Relaxed structures from a DFT study of interstitial H in GeSe2 (I-42d)

They can include metastable forms and reference structures, such as a clean host or a free molecule. Learned potentials proposed many of the starting structures, and made any amorphous part.

A periodic cell (Ge16HSe32, atomic moments summing to 0.6 μB), relaxed in r2SCAN+rVV10 with forces of up to 0.16 eV/Å left:
49
Lattice="-11.5864 0 0 0 -11.5864 0 -5.7932 -5.7932 9.6418" pbc="T T T"
Ge -5.785 -11.583 0.002
Ge -0.052 -5.785 0.001
H -10.074 -9.25 0.23
Se -1.409 -1.456 1.134
Se -4.348 -10.143 1.21
Se -7.204 -7.257 1.195
Se -1.454 -7.238 1.221
Se -10.162 -4.362 1.183
Se -4.351 -4.355 1.208
Se -7.211 -1.459 1.204
Se -10.216 -10.258 1.312
Ge -5.78 -8.698 2.425
Ge -11.605 -2.912 2.376
Ge -5.786 -2.911 2.421
Ge -11.542 -8.512 2.589
Se -4.318 -13.06 3.611
Se -10.172 -13.038 3.577
Se -13.032 -10.131 3.594
Se -7.255 -10.097 3.635
Se -4.335 -7.272 3.642
Se -13.023 -4.357 3.604
Se -7.257 -4.341 3.614
Se -10.026 -7.019 3.766
Ge -8.691 -14.451 4.793
Ge -14.471 -8.74 4.819
Ge -8.665 -8.606 4.846
Ge -14.471 -2.926 4.816
Se -13.028 -13.092 6.049
Se -7.253 -13.001 5.979
Se -4.32 -10.22 5.99
Se -10.122 -10.1 5.995
Se -12.992 -7.29 5.974
Se -4.306 -4.401 6.008
Se -7.218 -7.218 6.093
Se -10.125 -4.263 6.062
Ge -14.458 -11.626 7.228
Ge -8.697 -11.568 7.197
Ge -14.443 -5.878 7.186
Ge -8.685 -5.746 7.223
Se -15.855 -7.45 8.241
Se -7.197 -15.964 8.437
Se -16.003 -13.022 8.395
Se -10.122 -13.026 8.409
Se -13.042 -10.169 8.444
Se -7.254 -10.132 8.408
Se -10.13 -7.206 8.418
Se -13.08 -15.98 8.452
Ge -5.713 -5.966 9.443
Ge -11.563 -11.596 9.631
